Within PET-OMat-S (machine-learned potential), Os2Ba2O7 in Fd-3m is found to have an average volume per atom of 14.5 A^3/atom.

Within r2SCAN, InPdMg5 in P4/mmm is found to have an average volume per atom of 21.0 A^3/atom.

Within rVV10, C2H9N4O4P in Cc (at 3 GPa) is found to have an average volume per atom of 8.1 A^3/atom. In experiments on C2H9N4O4P (Cc) at ambient pressure, the volume is 9.31 Å³/atom (293 K, diffraction).

MoBaSbO6 in P-31c was studied in r2SCAN, where its average volume per atom equals 15.7 A^3/atom.

PdRh5 in P-3m1 was studied in N12, where its average volume per atom equals 13.9 A^3/atom.

Ga4Ag3PdSrBa in I212121 (+4.5% uniaxial strain along [001]) was studied in PET-MAD-S 1.6 (machine-learned potential), where its average volume per atom equals 22.3 A^3/atom.

Within optB88-vdW, AlLa2Si in Amm2 (-3% biaxial strain in the (010) plane) is found to have an average volume per atom of 26.7 A^3/atom.

Li2IrMg in I4/mmm was studied in r2SCAN, where its average volume per atom equals 14.6 A^3/atom.

Within PBEsol, Li3ZnSc8Ni4 in I4/mmm is found to have an average volume per atom of 17.4 A^3/atom.

MgBa5 in P-62m was studied in r2SCAN, where its average volume per atom equals 54.8 A^3/atom.

Within r2SCAN, In2CuPdNi2 in P-6m2 is found to have an average volume per atom of 14.9 A^3/atom.

TiZr3S4Se4 in P3m1 was studied in r²SCAN+D3(BJ), where its average volume per atom equals 23.3 A^3/atom.